First-principles data

At the PET-OMat-S (machine-learned potential) level, CoCu3 (No. 221) (remark: without LO-TO splitting) shows a top optical phonon of 252 cm⁻¹.
According to MACE-MPA-0 (machine-learned potential), RuNbO4 (No. 65) has a bulk modulus of 203 GPa.
According to DFT-r2SCAN, Li2PtIn (No. 216) has a density of states within about 0.2 eV of the Fermi level of 0.338 states/eV per atom, a mean Fermi velocity of 9.204 10⁵ m/s, a shear modulus (Hill average) of 24.61 GPa, a Young's modulus (Hill average) of 66.98 GPa, an elastic constant C11 of 92.01 GPa and an elastic constant C12 of 74.30 GPa.
At the DFT-PBE level, Zr5C2N3 (No. 12) shows an energy of formation of -1.47 eV per atom.
At the MACE-MPA-0 (machine-learned potential) level, t-ZrO2 shows a volume of 11.8 Å³ per atom. In the lab, it shows a volume of 11.13 Å³/atom (diffraction).
At the DFT-HSE06 level, LiWO3 (No. 167) (on the lattice of LiOsO3) shows a calculated band gap of 0.00 eV.
According to DFT-PBE, Cs2Mg2SbBi (P4mm) (remark: doubtful) has a static permittivity of 14.1.
According to DFT-PBEsol, CrHfCN (Cm) has a mean distance from the Hf site to its 6 nearest neighbours of 2.218 Å.
According to DFT-r2SCAN, GaAl4PAs4 (No. 160) (-2% biaxial strain in the (0001) plane) has a calculated smallest direct gap of 2.098 eV.
According to DFT (LDA), NiAl2 (No. 164) has a density of states within about 0.2 eV of the Fermi level of 0.404 states/eV per atom and a mean Fermi velocity of 6.035 10⁵ m/s.
At the SevenNet-l3i5 (machine-learned potential) level, PdCo3Ge2Si2 (Pm) (remark: doubtful: it relaxed to a cell whose proportions differ from the given one's by over 8%) shows a lowest optical phonon at the zone centre (negative if imaginary) of 77.14 cm⁻¹.
According to DFT (LDA), InGaAlP3 (No. 156) (remark: doubtful: it includes the strain energy of another functional's geometry) has an energy of formation of -0.39 eV per atom.